Computed values

Within rVV10, CeHI2 (R3m, #160) (remark: doubtful) is found to have a lattice constant c of 23.28 Å. Cu2FeAlO4 (P-3m1, #164) (+1% isotropic strain within the (10-10) plane) was studied in PBEsol, where its lattice constant c equals 11.49 Å, its density equals 5.742 g/cm³, its mean distance to the nearest neighbour equals 1.872 Å, its shortest distance from Fe to its first shell of neighbours equals 1.924 Å, its longest distance from Fe to its first shell of neighbours equals 1.928 Å and its strain normal to the (10-10) plane equals -1.051 %. Nb2CN (P-3m1, #164) (+1.5% isotropic strain within the (10-10) plane) was studied in r2SCAN, where its lattice constant c equals 16.68 Å, its density equals 7.881 g/cm³, its mean distance to the nearest neighbour equals 2.203 Å, its shortest distance from C to its first shell of neighbours equals 2.170 Å, its longest distance from C to its first shell of neighbours equals 2.267 Å and its strain normal to the (10-10) plane equals -0.908 %. Within r2SCAN, Hf3ZrSb2As2 (P-3m1, #164) (+1.5% isotropic strain within the (10-10) plane) is found to have a lattice constant c of 26.77 Å, a density of 9.570 g/cm³, a mean distance to the nearest neighbour of 2.729 Å, a shortest distance from Sb to its first shell of neighbours of 2.935 Å, a longest distance from Sb to its first shell of neighbours of 2.986 Å and a strain normal to the (10-10) plane of -1.467 %. Within HSE06, scheelite-type ZrSiO4 (+0.75% isotropic strain within the (110) plane) is found to have a lattice constant c of 10.57 Å, a density of 5.138 g/cm³, a mean distance to the nearest neighbour of 1.731 Å, a shortest distance from O to its first shell of neighbours of 1.649 Å, a longest distance from O to its first shell of neighbours of 1.653 Å and a strain normal to the (110) plane of -0.531 %. As measured, unstrained ZrSiO4 (I41/a) has a = 4.776, c = 10.62 Å (diffraction). As measured, unstrained ZrSiO4 (scheelite type, I41/a) has a density of 5.19 g/cm³. Within r2SCAN, TiNb4C4 (I4/m) (-1% uniaxial strain along [110]) is found to have a lattice constant c of 4.493 Å, a density of 7.072 g/cm³, a mean distance to the nearest neighbour of 2.090 Å, a shortest distance from C to its first shell of neighbours of 2.075 Å, a longest distance from C to its first shell of neighbours of 2.317 Å and a mean transverse strain of 0.198 %. Pb7SSe4Te2 (R-3m) (+1.6% uniaxial strain along [11-20]) was studied in r2SCAN, where its lattice constant c equals 75.24 Å, its density equals 7.937 g/cm³, its mean distance to the nearest neighbour equals 3.093 Å, its shortest distance from Pb to its first shell of neighbours equals 3.014 Å, its longest distance from Pb to its first shell of neighbours equals 3.241 Å and its mean transverse strain equals -0.500 %. Within PBEsol, PuIn2 (P6/mmm) (remark: not the ground state; doubtful) is found to have a lattice constant c of 3.197 Å. SrPbSn2O6 (I-42m, #121) (+1.5% isotropic strain within the (100) plane) was studied in HSE06, where its lattice constant c equals 8.359 Å, its density equals 7.693 g/cm³, its mean distance to the nearest neighbour equals 2.175 Å, its shortest distance from Sn to its first shell of neighbours equals 2.050 Å, its longest distance from Sn to its first shell of neighbours equals 2.090 Å and its strain normal to the (100) plane equals -1.225 %. CdHfO3 (R-3, #148) (external pressure of 6 GPa) was studied in r2SCAN (remark: doubtful), where its lattice constant c equals 14.65 Å. Ti4Mn3Fe (P4/mmm) (+2% biaxial strain in the (100) plane) was studied in r2SCAN, where its lattice constant c equals 12.10 Å, its density equals 6.439 g/cm³, its mean distance to the nearest neighbour equals 2.583 Å, its shortest distance from Mn to its first shell of neighbours equals 2.579 Å, its longest distance from Mn to its first shell of neighbours equals 2.592 Å and its strain normal to the (100) plane equals -1.256 %. Within r2SCAN, CrRhPtPd (P4mm) (-1.5% biaxial strain in the (100) plane) is found to have a lattice constant c of 7.619 Å, a density of 13.57 g/cm³, a mean distance to the nearest neighbour of 2.627 Å, a shortest distance from Pd to its first shell of neighbours of 2.673 Å, a longest distance from Pd to its first shell of neighbours of 2.811 Å and a strain normal to the (100) plane of 1.009 %.